At the DFT-PBEsol level, a neutral S vacancy (3-fold site) in a sheet of NiGa2S4 (28-atom cell) (remark: doubtful) shows an electron work function of 5.1 eV.
At the rev-vdW-DF2 level, a 2D form of TaZrHfSe$_{6}$ (P312) (1L) shows an electron work function of 5.1 eV.
At the DFT-PBE level, platinum digermanide (001) (Pnnm) (7.3-Å-thick slab) shows an electron work function of 4.6 eV.
At the DFT-PBEsol level, rock salt ytterbium telluride (001) (6.2-Å-thick slab) shows an electron work function of 3.2 eV.
According to DFT-PBE, the (110) surface of WFe2Al (Fm-3m) (6.2 Å film) (remark: not the ground state) has an electron work function of 4.7 eV.
As measured, C (monolayer graphene, P63/mmc) has a work function of 4.52 eV (monolayer, scanning Kelvin probe force microscopy). At the DFT-r2SCAN level, a 2D form of graphite (carbon) (P6$_{3}$/mmc) (N = 5 layers) (remark: doubtful) shows an electron work function of 4.4 eV.
At the HSE03 level, PdRuGe$_{2}$ (010) (Pmn2$_{1}$) (5.8-Å-thick slab) shows an electron work function of 4.9 eV.
At the DFT-PBE level, Pt$_{2}$SeTe$_{3}$ (010) (Cm) (4.0-Å-thick slab) shows an electron work function of 4.1 eV.
According to DFT-PBE, HfCo$_{2}$Si$_{2}$ (100) (I4/mmm) (3.7-Å-thick slab) has an electron work function of 4.7 eV.
According to DFT-r2SCAN, the (001) surface of α-Sr2VO4 (I4/mmm) (6.3 Å film) has an electron work function of 1.9 eV.
According to DFT-r2SCAN, AgYMg (10-10) (P-62m) (6.5-Å-thick slab) has an electron work function of 3.1 eV.
At the rSCAN level, a 2D form of MoTaO$_{4}$ (Pm) (1L) shows an electron work function of 7.6 eV.
According to DFT-PBE, NbTaC (11-20) (P3m1) (7.8-Å-thick slab) has an electron work function of 3.5 eV.
At the PBE+D3(BJ) level, a 2D form of ZnSnSe$_{2}$ (R3m) (N = 3 layers) (remark: doubtful) shows an electron work function of 6.1 eV.
According to r2SCAN+SOC, a film, in (100) orientation, of Pt$_{2}$GeSi (film thickness ~7 Å, plane indexed on the ordered lattice) has an electron work function of 4.9 eV.
According to DFT-PBEsol, TaNbC$_{2}$ (110) (P4/mmm) (11.2-Å-thick slab) has an electron work function of 3.6 eV.
According to DFT (LDA), a (110) film of WGeSi (about 14 Å thick) has an electron work function of 4.6 eV.
At the DFT-r2SCAN level, AlNiCoRu (110) (F-43m) (4.1-Å-thick slab) shows an electron work function of 4.6 eV.
According to DFT-PBEsol, HfTiCrN$_{3}$ (010) (Imm2) (8.6-Å-thick slab) has an electron work function of 3.2 eV.
According to PW91, the (010) surface of YZrPt2 (Amm2) (7.0 Å film) has an electron work function of 3.0 eV.
At the DFT-PBEsol level, MoW$_{2}$Si$_{6}$ (001) (C222) (19.8-Å-thick slab) shows an electron work function of 4.3 eV.
At the DFT-PBEsol level, Al$_{5}$Cu (100) (Cmmm) (3.9-Å-thick slab) shows an electron work function of 4.4 eV.
At the DFT-PBE level, a film, in (0001) orientation, of indium (~8 Å thick, outermost In replaced by Ge) shows an electron work function of 4.4 eV.
At the DFT-PBE level, AlTaTiC (11-20) (P6$_{3}$mc) (6.1-Å-thick slab) shows an electron work function of 3.5 eV.